Within PET-OMAD-S (machine-learned potential), FeAs2 (space group Pnnm) (at 4 GPa) is found to have a volume of 14 Å³ per atom. When FeAs2 (Pnnm) at ambient pressure is measured, the volume is 15.23 Å³/atom (diffraction).

Within PBEsol, PdPt2Sb2 (space group #166) is found to have a volume of 20 Å³ per atom.

Within PBEsol, Y6NbO12 (space group R-3) is found to have a volume of 13 Å³ per atom.

In3Al2P3Sb2 (space group #160) was studied in HSE06, where its volume equals 27 Å³ per atom.

BaCdAu2Ag (space group F222) was studied in MACE-MPA-0 (machine-learned potential), where its volume equals 26 Å³ per atom.

MgHg3Te4 (space group #215) was studied in revTPSS, where its volume equals 35 Å³ per atom.

ScInAl2N4 (space group #8) was studied in HSE12s, where its volume equals 10 Å³ per atom.

Within r2SCAN, In2AlAsSb2 (space group P3m1) (+2% biaxial strain in the (0001) plane) is found to have a volume of 32 Å³ per atom.